DFT results

| compound | symmetry | system | measured | method | remark | calculated band-gap energy [eV] |
|---|---|---|---|---|---|---|
| C22H18N4O6S2 | No. 14 | - | - | CAM-B3LYP | doubtful: the k-mesh, or the interpolation on it, may be too coarse | 4.48 |
| TiNbPt3Al3 | Pmm2 | - | - | PBEsol | - | 0.00 |
| Se2Si | No. 14 | - | Se2Si (phase not stated): band gap 2.4 eV | HSE06 | - | 3.14 |
| AuIr5 | No. 123 | - | - | optPBE-vdW | - | 0.00 |
| C4H5N3O5 | No. 2 | - | - | r2SCAN+D4 | - | 2.90 |
| N4RuTi2Zr | No. 187 | - | - | r2SCAN+D3(BJ)-ATM | - | 0.00 |
| Hf3Mo2C2N3 | R3m | at 7.5 GPa | - | HSE06 | - | 0.00 |
| C10H12As2 | P-1 | - | - | HSE06+D3(BJ) | - | 3.58 |
| AsC2SnTa4 | No. 187 | ε_biax = +1.6% in the (0001) plane | - | HSE12s | - | 0.00 |
| Nb2RuTi3 | P63/mmc | - | - | HSE06 | - | 0.00 |
| Au2NiSn | R3m | - | - | HSE12+SOC | - | 0.00 |
| Sn3SeTe2 | C2/c | on the lattice of Pb3SeTe2 | - | vdW-DF2 | - | 0.22 |
| Cd2LuO6Sb | No. 12 | at the lattice parameters of Ca2LuSbO6 | - | HSE06 | - | 2.98 |
| CSe2 | P42/mnm | at 3 GPa | - | vdW-DF2 | - | 1.44 |
| TiPtIn | P63/mmc | - | - | HSE06 | - | 0.00 |
| Ba3Sc2Cu2O5S2 | I4/mmm | +0.5% biaxial strain in the (110) plane | unstrained Ba3Sc2Cu2O5S2 (I4/mmm): band gap 3.24 eV (powder, diffuse reflectance) | HSE06 | - | 2.99 |
| CoFePd6 | No. 123 | - | - | PBEsol+SOC | - | 0.00 |
| AgAs2Na5S8 | No. 6 | [010] axis strained uniaxially by +1.5% | - | M06-2X | - | 5.23 |
| AgBa2O4Y | No. 123 | pressure: 5 GPa | - | r2SCAN | - | 2.12 |
| F6MgRh | No. 148 | - | - | r2SCAN | - | 0.31 |
| C9H5N | No. 2 | pressure: 0.5 GPa | - | PBEsol+D3(BJ) | - | 2.86 |
| Mg2O6SbY | No. 146 | - | - | HSE06 | - | 5.35 |
| C7H3ClN2O2 | No. 2 | - | - | HSE06+D3 | - | 3.87 |
| GaIn2Mg | No. 119 | - | - | rVV10 | - | 0.00 |
| C15 Co2Nb | - | [111] axis strained uniaxially by -1.2% | unstrained Co2Nb (MgCu2 type, Fd-3m): band gap 0 eV (a metal, no gap) | LDA | - | 0.00 |
| Ru4TiW3 | No. 139 | - | - | r2SCAN | - | 0.00 |
| Ga2SeY2 | No. 166 | - | - | PBEsol | - | 0.00 |
| Be2Cd3Se3Te2 | No. 160 | pressure: 4 GPa | - | SOGGA | - | 0.00 |
| Ge2S3Se3Sn | No. 156 | - | - | LDA | - | 0.00 |
| Ba5Hf4O13 | I4/mmm | +1% uniaxial strain along [001] | - | r2SCAN | - | 4.15 |
| SnHfBr6 | C2/m | - | - | SCAN | - | 2.58 |
| C4MoTa3 | No. 139 | - | - | HSE06 | - | 0.00 |